DFT results

compound	symmetry	case	functional	remark	result	expt.
Hf3RhCu2	P4/mmm	-	r2SCAN	-	energy of formation -0.36 eV/atom	-
lithium monosilicide (LiSi)	P3m1	-	rev-vdW-DF2	-	energy of formation -0.10 eV/atom	LiSi (I41/a): formation enthalpy = -37 kJ/mol (at 298 K, from hydrogen sorption equilibria)
MgScNO	P4/mmm	-2.4% uniaxial strain along [001]	LDA	-	volume 10.0 Å³/atom	-
Sb3GaN4	P3m1	-	LAK	doubtful: it includes the strain energy of another functional's geometry	energy of formation 0.45 eV/atom	-
LaAu2Pt3	Cmmm	-	MACE-MPA-0 (machine-learned potential)	-	lowest optical phonon at the zone centre (negative if imaginary) 25.87 cm⁻¹	-
BaSbO3	R-3	-2.25% biaxial strain in the (11-20) plane, other dimensions held	HISS+SOC	-	calculated band gap 2.20 eV	unstrained BaSbO3 (breathing-distorted cubic perovskite, Fm-3m): smallest direct gap = 2.54 eV (powder, 300 K, diffuse reflectance spectroscopy)
ZrPtCu2	P4/mmm	-	HSE06	-	volume 15.6 Å³/atom	-
double perovskite Ba2MgMoO6	-	-	PBEsol	-	volume 13.0 Å³/atom	-
TaZrWSi6	Fmm2	-	r2SCAN	-	electron-phonon coupling constant λ 0.347; electrons' mean free path at 300 K 9.532 nm	-
Ba3OTe2	P-3m1	-	PBEsol	-	lowest optical phonon at the zone centre (negative if imaginary) -68.41 cm⁻¹; mean electronic relative permittivity 6.481; long-wavelength refractive index (mean over directions) 2.546	-
BaCuGa	P-6m2	-	PBEsol	-	resistivity times mean free path, ρλ (in the basal plane) 16.33 10⁻¹⁶ Ω m²; resistivity times mean free path, ρλ (along c) 10.75 10⁻¹⁶ Ω m²	-
Ba2Ag2S2Se	C2/m	-1.5% biaxial strain in the (001) plane	SevenNet-l3i5 (machine-learned potential)	-	energy relative to the unstrained cell 3.075 meV/atom; mean in-plane stress, positive in tension -1.142 GPa	-
MgB2Se4	I4/m	-	LDA	-	hole mass (harmonic mean over directions) 0.475 m_e	-
AgAuS	P2_1/m	+1% biaxial strain in the (100) plane	SevenNet-l3i5+D3(BJ) (machine-learned potential)	-	lowest optical phonon at the zone centre (negative if imaginary) 22.18 cm⁻¹	-
YIn3GaN5	R3m	-	PBEsol	doubtful: the gap is so narrow that the bands may be inverted	hole mass (harmonic mean over directions) 0.427 m_e	-
Ag5In	P-6m2	-	PBEsol	-	phonon-limited resistivity at 300 K 4.4 μΩ cm	-
1T-niobium ditelluride	-	at 1 GPa	rVV10	without LO-TO splitting	top optical phonon 246 cm-1	NbTe2 (monoclinic distorted 1T, C2/m) at ambient pressure: highest zone-centre phonon = 254.1 cm⁻¹ (Raman spectroscopy)
Na6TePo2	Immm	-	PET-MAD-S 1.6 (machine-learned potential)	-	volume 33.6 Å³/atom	-
B4N2AsP	Pm	-	HSE06	-	shear modulus (Hill average) 194.3 GPa; Young's modulus (Hill average) 452.5 GPa; highest zone-centre vibration of the computed cell 1045 cm⁻¹; Poisson's ratio (Hill average) 0.164; Vickers hardness (empirical estimate) 29.34 GPa; longitudinal speed of sound in a polycrystal 10.86 km/s	-
Co2HfSi2	I4/mmm	+1% biaxial strain in the (110) plane	r2SCAN	-	volume 13.3 Å³/atom	-
sodium zinc arsenate (NaZnAsO4)	I-4	-1% uniaxial strain along [100]	r2SCAN	-	lattice constant c 7.789 Å; density 3.788 g/cm³; mean distance to the nearest neighbour 1.823 Å; mean transverse strain 0.552 %	-
Ga4AlP5	I-4	-	PET-OMAD-S (machine-learned potential)	-	lowest optical phonon at the zone centre (negative if imaginary) 105.6 cm⁻¹; mean lattice thermal conductivity at 300 K 47.32 W/(m K); lattice thermal conductivity across the c axis at 300 K 47.99 W/(m K); lattice thermal conductivity along the c axis at 300 K 45.98 W/(m K); mean lattice thermal conductivity at 300 K with a single isotope of each element 48.86 W/(m K)	-
Sn2PbSiO8	Imm2	-	HSE06	-	calculated band gap 2.21 eV	-
spinel CdIn2O4	Fd-3m	-	HSE03	-	calculated smallest direct gap 2.378 eV	-
PtTe	R-3m	+1.6% biaxial strain in the (0001) plane, other dimensions held	r²SCAN+rVV10	-	density of states within about 0.2 eV of the Fermi level 0.446 states/eV per atom; mean Fermi velocity 8.092 10⁵ m/s	-
CaMgBiH	P4/nmm	-	WC	doubtful: the gap is so narrow that the bands may be crossed or inverted	calculated band gap 0.08 eV	-
In3Al2Sb2As3	R3m	-	SevenNet-l3i5 (machine-learned potential)	without LO-TO splitting	top optical phonon 342 cm-1	-
seifertite (silica)	-	-	PBEsol	-	static permittivity 11.1	SiO2 (amorphous, fused silica): static permittivity = 3.78
γ-magnesium orthogermanate	-	+3% uniaxial strain along [001], other dimensions held	vdW-DF2	without LO-TO splitting	top optical phonon 652 cm-1	unstrained Mg2GeO4 (Fd-3m): highest zone-centre phonon = 777 cm⁻¹ (powder, Raman)
Mg4Cu3Ga	P4/mmm	-	SevenNet-l3i5 (machine-learned potential)	-	shear modulus (Hill average) 16.84 GPa; Young's modulus (Hill average) 46.44 GPa; elastic constant C11 77.42 GPa; elastic constant C12 62.25 GPa; elastic constant C13 57.65 GPa; elastic constant C33 68.45 GPa	-
MgBe3P2N6	P1	-	PBEsol	-	energy of formation -1.10 eV/atom	-
HfTa2WC4	Pmm2	-	r²SCAN+SOC	-	energy of formation -0.60 eV/atom	-